DFT results

1. zincblende SiGe, under biaxial strain of -0.8% in the (001) plane: optB88-vdW calculated band gap E_g 0.64 eV [experiment: Si0.5Ge0.5 (alloy, amorphous): optical gap = 1.43 eV (film, hydrogenated a-Si,Ge:H, about 50 at.% Ge, magnetron sputtered, Tauc plot)]
2. GaAlO3 (R-3): PET-OMAD-S (machine-learned potential) volume 9.1 Å³ per atom
3. CdZnO2 (P3m1), (0001) plane strained biaxially by -1.5%, remaining dimensions unchanged: LDA calculated band gap E_g 0.00 eV
4. InAl (Cmmm): PBE near-Fermi-level density of states (DOS, window half-width ≈ 0.2 eV) 0.407 states/eV per atom, ⟨v_F⟩ 14.55 10⁵ m/s
5. trigonal Se (P3221), -1.2% biaxial strain in the (10-10) plane: vdW-DF-cx E_strain 1.549 meV per atom, average in-plane normal stress (+ tensile, − compressive) -0.819 GPa
6. MnSb2O6 (P321): PBE+U magnetization M 0.18 Bohr magnetons per atom [experiment: saturation moment per atom = 0.5444 μB (trigonal chiral layered, powder, in a saturating field, 2.4 K, pulsed-field magnetisation)]
7. WMoGeSi3 (Cm): PBEsol near-Fermi-level density of states (DOS, window half-width ≈ 0.2 eV) 0.102 states/eV per atom
8. ScTaO4 (P-4m2), at a pressure of 4 GPa: CHGNet 0.3.0 (machine-learned potential) volume 10.6 Å³ per atom